DFT results

| crystal | space group | system | method | computed min. direct gap [eV] | lab value |
|---|---|---|---|---|---|
| MgGeO<sub>3</sub> | No. 11 | at 4 GPa | DD-RSH-CAM | 7.478 | MgGeO3 (Pbca) at ambient pressure: optical gap = 5.68 eV (polycrystal, 295 K, diffuse reflectance) |